DFT results

At the DFT-PBEsol level, the (10-10) surface of hexagonal MgAl2B6 (P6/mmm) (9.1 Å slab) shows an electronic density of states near the Fermi level (within about 0.2 eV) of 0.208 states/eV per atom. At the PET-OMAD-S (machine-learned potential) level, the (10-10) surface of hexagonal IrZnGa (P-62m) (8.2 Å slab) shows a specific surface energy of 1.5 J/m2. At the DFT-r2SCAN level, a neutral O interstitial defect in tetragonal ZrMoAl6 (P4/mmm) (32-site supercell) shows an electronic density of states near the Fermi level (within about 0.4 eV) of 0.313 states/eV per atom. According to PET-OMAD-S (machine-learned potential), a substitutional Al impurity at the Si site in tetragonal TiTa2Si2 (P4/mbm) (on 1 of 12 sublattice sites) has an energy of substitution of 1.2 eV. According to TM, tetragonal CsKTaBr4I2 (I-4m2) has a mean atomic volume of 35 Å3/atom. At the r2SCAN+D3(BJ) level, a sheet of LaI3 (Cmcm) (1 layer) shows a mean NN distance of 3.250 Å, a distance between the outermost atomic planes of 4.869 Å, an a of 4.416 Å and a length of lattice vector b of 10.12 Å. At the r2SCAN+SOC level, the (001) surface of tetragonal LaIr4Ge6 (I-42m) (13.4 Å slab) shows a specific surface energy of 1.2 J/m2. According to DFT-r2SCAN, rhombohedral Cs2Cu3SnF12 (R-3m) (remark: not the ground state) has a maximum site-projected spin moment of 0.796 Bohr magnetons. As measured, Cs2Cu3SnF12 (monoclinic low-temperature phase, P21/c) has an ordered moment of 0.52 μB (for Cu, 10 K, neutron powder diffraction). According to r2SCAN+SOC, the (11-20) surface of Zr3NbC2N2 (R-3m) (4.8 Å film) has a work function φ of 3.1 eV. According to PET-OMat-S (machine-learned potential), the (110) surface of tetragonal Mg4Ag5Bi (P4/mmm) (7.1 Å slab) has a specific surface energy of 0.6 J/m2. At the MS1 level, a sheet of SbSeCl (remark: doubtful) shows an E_vac − E_CBM of 4.4 eV. According to optPBE-vdW, the (0001) surface of rhombohedral Sc4IrCo2 (R-3m) (14.2 Å slab) (remark: doubtful: it includes the strain energy of another functional's geometry) has a specific surface energy of 1.1 J/m2. According to DFT-r2SCAN, a substitutional Au impurity at the Cu site in tetragonal LuCuAs2 (P4/nmm) (on 1 of 8 sublattice sites) has an electronic density of states near the Fermi level (within about 0.4 eV) of 0.230 states/eV per atom. At the DFT-r2SCAN level, the (110) surface of FeRh5Ga4 (P4/mmm) (8.4 Å film) shows a work function φ of 4.9 eV. According to DFT-r2SCAN, a substitutional Si impurity at the Al site in tetragonal CoAl2 (P4/mmm) (on 1 of 16 sublattice sites) has an electronic density of states near the Fermi level (within about 0.4 eV) of 0.419 states/eV per atom. According to PET-MAD-S 1.6 (machine-learned potential), Cd substituting for Ga (site 2 of 5) in Ba2CuGa7 (Cmm2) (1 in 21) has an energy of substitution of 0.5 eV. At the vdW-DF3-opt1 level, monoclinic In7GaAs6Sb2 (Pm) shows a formation energy per atom of -0.2 eV per atom. At the DFT-HSE06 level, the (010) surface of KNaC2 (Pnma) (5.4 Å film) shows a mean NN distance of 1.967 Å, a vertical distance between the film's topmost and bottommost nuclei of 3.060 Å and a minimum nearest-neighbour distance of 1.254 Å. At the DFT-r2SCAN level, alpha-niobium hemicarbide (Pnma) shows an electronic density of states near the Fermi level (within about 0.4 eV) of 0.366 states/eV per atom. According to DFT-PBEsol, the (010) surface of orthorhombic argentic fluoride (Pbcn) (15.9 Å slab) (remark: doubtful) has a work function φ of 7.2 eV. According to vdW-DF3-opt1, the (10-10) surface of Hf6CuTe2 (P-62m) (6.5 Å film) has a work function φ of 3.9 eV. According to rVV10, Li substituting for Al in Cu2Sb-type MnAlGe (P4/nmm) (1 in 8) has an electronic density of states near the Fermi level (within about 0.4 eV) of 0.377 states/eV per atom, a spin polarization around the Fermi energy of -6.12 %, a total spin magnetic moment of the cell of 15.39 Bohr magnetons and a maximum site-projected spin moment of 1.995 Bohr magnetons. According to DFT-r2SCAN, the (010) surface of orthorhombic In2AlSb3 (Imm2) (6.8 Å slab) has a VBM depth below vacuum of 4.9 eV. According to PET-OMat-S+D3(BJ) (machine-learned potential), a substitutional S impurity at the Se site (site 1 of 3) in alpha-diarsenic triselenide (on 1 of 24 sublattice sites) has an energy of substitution of -0.2 eV.